DFT results

| Formula | Symmetry | Case | measured | Theory | Result |
|---|---|---|---|---|---|
| ZrO(C2O4) | R-3m | - | - | r2SCAN+rVV10 | enthalpy of formation -2.0 eV/atom |
| titanium diselenide (TiSe2) | R3m, rhombohedral | - | - | r2SCAN+rVV10 | enthalpy of formation -1.3 eV/atom |
| InSe | C2/m | - | InSe (3-layer polytype, R3m): bulk modulus 24 GPa (single crystal, single-crystal X-ray diffraction under pressure) | r2SCAN+rVV10 | B0 13 GPa |
| AlVO2(BO3) | Pmma | - | - | r2SCAN+U | volume per atom 10 Å^3/atom |
| Nb3C2 | Fddd, orthorhombic | - | - | r2SCAN | B0 236 GPa |
| BiCoGaO6 | P321, trigonal | - | - | r2SCAN+U+rVV10 | theoretical min. direct gap 0.97 eV |
| Lu2Co15Ru2 | R-3m, rhombohedral | - | - | PBEsol | B0 196 GPa |
| Zn2V2O7 | P21/c | - | - | r2SCAN | enthalpy of formation -2.2 eV/atom |
| Y3HfPt4PbBi3 | P-42m | - | - | r2SCAN | magnetic moment 0.0 μB/atom |
| FeSb3O6 | Ia-3, cubic | - | - | r2SCAN+U+rVV10 | largest atomic magnetic moment 3.96 μB; saturation magnetization 0.00 T; min(E_non-FM) − EFM -19 meV per magnetic atom |
| Ni2TiSiO6 | C2/c | - | - | r2SCAN+U | magnetic moment 0.0 μB/atom |
| Y3N | C2/m, monoclinic | - | - | r2SCAN | ρ 4.71 g cm⁻³; ΔE vs. competing phases 105 meV/atom; cohesion energy 5.16 eV/atom; total density of states (TDOS) at EF 0.19 per eV per atom |
| paramontroseite VO2 | Pnma | - | density 4 g/cm³ (paramontroseite, orthorhombic) | r2SCAN+U | ρ 4.27 g cm⁻³; ΔE vs. competing phases 55 meV/atom |
| K8MnGa4Al3O16(OH)4 | P1, triclinic | - | - | r2SCAN | ΔE vs. competing phases 32 meV/atom |
| molybdenum trisulphide (MoS3) | Pc, monoclinic | - | - | r2SCAN+rVV10 | theoretical min. direct gap 1.40 eV |
| Au2AgGa | Pmmn | - | - | r2SCAN | ρ 13.82 g cm⁻³; ΔE vs. competing phases 74 meV/atom; cohesion energy 3.21 eV/atom; total density of states (TDOS) at EF 0.29 per eV per atom |
| Be6C2O3 | R-3c, rhombohedral | - | - | r2SCAN | enthalpy of formation -0.9 eV/atom |
| LiNiMnO4 | Imma | - | - | r2SCAN+U | ρ 4.57 g cm⁻³; ΔE vs. competing phases 10 meV/atom |
| Ba3MoS6 | C2 | - | - | r2SCAN | magnetic moment 0.0 μB/atom |
| CoGa2O5 | Pnnm | - | - | r2SCAN+U | volume per atom 12 Å^3/atom |
| RuIrSn6 | C2/m, monoclinic | - | - | r2SCAN | volume per atom 22 Å^3/atom |
| Ge3O5 | P2_1/c, monoclinic | - | - | r2SCAN | magnetic moment 0.0 μB/atom |
| germanium(IV) sulfide (GeS2) | P4_2/nmc, tetragonal | - | GeS2 (phase not stated): formation enthalpy -125.4 kJ/mol (298 K) | r2SCAN | enthalpy of formation -0.4 eV/atom |
| Ag3ZrNbS5 | Cm, monoclinic | - | - | r2SCAN+rVV10 | volume per atom 20 Å^3/atom |
| TiIr2O6 | Pmn2_1, orthorhombic | - | - | r2SCAN | volume per atom 11 Å^3/atom |
| CuSO4·5H2O | P-1, triclinic | - | - | HSE06 | theoretical min. direct gap 4.59 eV |
| Fe3SeS2 | P-62m, hexagonal | - | - | r2SCAN | B0 82 GPa |
| LaAu3C3 | P3m1, trigonal | - | - | r2SCAN | volume per atom 18 Å^3/atom |
| NaCu2O2 | C2/m, monoclinic | - | NaCu2O2 (isostructural to LiCu2O2, Pnma): ordered moment 0.64 μB (for Cu, quoted from earlier work) | r2SCAN+U | largest atomic magnetic moment 0.64 μB; saturation magnetization 0.00 T; min(E_non-FM) − EFM -1 meV per magnetic atom |
| Fe3SbO6 | P-3, trigonal | - | - | r2SCAN+U+rVV10 | E(trial's own order) − E(lowest order found, collinear or not) 12.3 meV per magnetic atom; noncollinear stabilization energy with the crystal structure held fixed 10.6 meV per magnetic atom; angle between the nearest non-collinear spins 120 °; stabilisation energy of non-collinear magnetic order with respect to the lowest-energy collinear order 12.3 meV per magnetic atom; energy gain of noncoplanar order over the lowest coplanar or collinear state 0.0 meV per magnetic atom; EFM − E_min (minimum over collinear and non-collinear orders) 150 meV per magnetic atom |
| CoPd2Te2 | Ibam, orthorhombic | double counting: fixed, bands: pbesol, kelvin: 600 | - | PBEsol+DMFT at 600 K with a fixed double counting | magnetic-ion share of the DMFT DOS at the gap edge where that share is smaller (0 if gapless or if a wide band sets the gap) 0.00 % |
| Ti5W3In2 | P4/mmm, tetragonal | - | - | r2SCAN | volume per atom 17 Å^3/atom |